{"compound": "Li3VO4", "space_group": "I-42m", "method": "HSE06", "theoretical min. direct gap [eV]": 5.81, "experimental value": "Li3VO4 (Pmn21): optical gap 3.87 eV (single crystal, UV-visible transmission edge)"}
{"compound": "Na2(BF4)(BH4)", "space_group": "Amm2", "method": "HSE06", "theoretical min. direct gap [eV]": 7.58}
{"compound": "rhombohedral Al4C3", "method": "r2SCAN", "theoretical min. direct gap [eV]": 2.43}
{"compound": "h-BN", "space_group": "P63/mmc", "method": "HSE06", "theoretical min. direct gap [eV]": 4.97, "experimental value": "BN (hexagonal (layered), P63/mmc): smallest direct gap 6.42 eV (film, 300 K, photocurrent excitation spectroscopy)"}
{"compound": "ThMg2C2", "space_group": "P-3m1", "method": "HSE06+D3", "theoretical min. direct gap [eV]": 1.55, "theoretical band-gap energy (incl. SOC) [eV]": 1.43, "density [g/cm^3]": 6.73, "formation energy with respect to competing phases [meV atom⁻¹]": 76}
{"compound": "monazite-type PbSeO4", "method": "HSE06", "theoretical min. direct gap [eV]": 5.07, "experimental value": "band gap 4.3 eV (powder, diffuse reflectance)"}
{"compound": "LaGaGeI", "space_group": "P-3m1", "method": "HSE06", "theoretical min. direct gap [eV]": 0.98}
{"compound": "cubic perovskite CsCaCl3", "space_group": "Pm-3m", "method": "HSE06", "theoretical min. direct gap [eV]": 6.98}
{"compound": "Zn2Al3Sb3Te2", "space_group": "C2", "method": "HSE06", "theoretical min. direct gap [eV]": 2.21}
{"compound": "NaAlSiO4", "space_group": "Cc", "method": "HSE06", "theoretical min. direct gap [eV]": 6.42, "density [g/cm^3]": 2.55, "experimental value": "NaAlSiO4 (nepheline, hexagonal, P63): density 2.623 g/cm³ (298 K)"}
{"compound": "RbBiS2", "space_group": "R-3m", "method": "HSE06", "theoretical min. direct gap [eV]": 2.45, "density [g/cm^3]": 5.18, "formation energy with respect to competing phases [meV atom⁻¹]": -42}
{"compound": "K2AuOH", "space_group": "P21/m", "method": "HSE06", "theoretical min. direct gap [eV]": 3.16}
{"compound": "GaZr2(PO4)3", "space_group": "R-3c", "method": "r2SCAN", "theoretical min. direct gap [eV]": 4.88}
{"compound": "antiperovskite Ca3SbN", "method": "HSE06", "theoretical min. direct gap [eV]": 1.10, "density [g/cm^3]": 3.73, "formation energy with respect to competing phases [meV atom⁻¹]": -144}
{"compound": "Mg2GeO4", "space_group": "Imma", "method": "HSE06", "theoretical min. direct gap [eV]": 5.10, "density [g/cm^3]": 4.27, "formation energy with respect to competing phases [meV atom⁻¹]": 44, "experimental value": "Mg2GeO4 (olivine, Pnma): density 4.029 g/cm³ (single crystal, 298 K); Mg2GeO4 (spinel, Fd-3m): optical gap 5.1 eV (film, spectroscopic ellipsometry)"}
{"compound": "ZnGa2GeN4", "space_group": "I-42m", "method": "HSE06", "theoretical min. direct gap [eV]": 3.00, "density [g/cm^3]": 6.10, "formation energy with respect to competing phases [meV atom⁻¹]": 9, "experimental value": "ZnGa2GeN4 (alloy, P63mc): band gap 3.02 eV"}